DFT results

We ran DFT-HSE06 on sodium selenate (Fddd) and found that its volume is 14.1 Å³/atom. When it is measured, the volume is 13.94 Å³/atom (diffraction).
When La<sub>2</sub>O<sub>2</sub>(O<sub>2</sub>) (P2<sub>1</sub>/m) (non-spin-polarized) is calculated with r2SCAN0, the volume is 16.0 Å³/atom.
We ran HSEsol on cubic CaZrF6 (Fm-3m) and found that its volume is 19.0 Å³/atom.
When ordered Cd<sub>0.125</sub>Zn<sub>0.875</sub>O (P3m1) is calculated with DFT-HSE06, the volume is 12.4 Å³/atom.
We ran DFT-HSE06 on Sc<sub>2</sub>GeTe<sub>4</sub> (R-3m) and found that its volume is 30.1 Å³/atom.
When Sr2YNbO6 (P21/c) is calculated with DFT-r2SCAN, the volume is 14.1 Å³/atom. Measurements on it find a volume of 14.05 Å³/atom (293 K, diffraction).
We ran DFT-r2SCAN on Ca<sub>2</sub>AgIn (Pmma) and found that its volume is 26.6 Å³/atom.
We ran DFT-r2SCAN on diamond cubic silicon and found that its volume is 20.1 Å³/atom. In experiments on it, the volume is 20.02 Å³/atom (298 K, diffraction).
When BaCdO<sub>2</sub> (Pnma) is calculated with r2SCAN+rVV10, the volume is 16.7 Å³/atom. Experimentally, it has a volume of 16.86 Å³/atom (diffraction).
We ran DFT-r2SCAN on Ba<sub>2</sub>GaSn<sub>3</sub> (Cm) and found that its volume is 34.0 Å³/atom.
When Sc<sub>3</sub>Mg<sub>2</sub>Pd<sub>3</sub> (P6<sub>3</sub>/mcm) is calculated with DFT-r2SCAN, the volume is 18.7 Å³/atom.
When BiScTe<sub>3</sub> (R3m) is calculated with DFT-r2SCAN, the volume is 33.4 Å³/atom.
When Li<sub>4</sub>Al<sub>3</sub>Cr<sub>3</sub>Sb<sub>2</sub>O<sub>16</sub> (Cm) is calculated with r2SCAN+U, the volume is 9.7 Å³/atom.
We ran DFT-r2SCAN on LaCuZn (Imma) and found that its volume is 19.6 Å³/atom.
When Hf<sub>9</sub>Mo<sub>4</sub>Co (P6<sub>3</sub>/mmc) is calculated with DFT-r2SCAN, the volume is 19.5 Å³/atom.
We ran DFT-r2SCAN on Ba<sub>3</sub>Au<sub>4</sub>Sn<sub>4</sub> (Immm) and found that its volume is 29.2 Å³/atom.
We ran r2SCAN0 on PbAl2O4 (Ama2) and found that its volume is 14.0 Å³/atom. In the lab, it shows a volume of 14.14 Å³/atom (diffraction).
We ran DFT-r2SCAN on Y4BSe3 (R-3m) and found that its volume is 23.0 Å³/atom.
We ran DFT-r2SCAN on Pd<sub>6</sub>Cd<sub>2</sub>H (Fm-3m) and found that its volume is 14.4 Å³/atom.
We ran DFT-r2SCAN on MgAl5O8 (F-43m) and found that its volume is 9.6 Å³/atom.
We ran DFT-r2SCAN on CsNb(PO<sub>4</sub>)<sub>2</sub> (C2/m) and found that its volume is 16.9 Å³/atom. Experiment gives it a volume of 16.70 Å³/atom (diffraction).
When Sc<sub>2</sub>TiO<sub>5</sub> (Cmc2<sub>1</sub>) is calculated with r2SCANh, the volume is 12.4 Å³/atom.
When MgAl (P4/mmm) is calculated with DFT-r2SCAN, the volume is 18.8 Å³/atom.
We ran DFT-r2SCAN on Li<sub>7</sub>Nb<sub>8</sub>O<sub>24</sub> (P1) and found that its volume is 10.9 Å³/atom.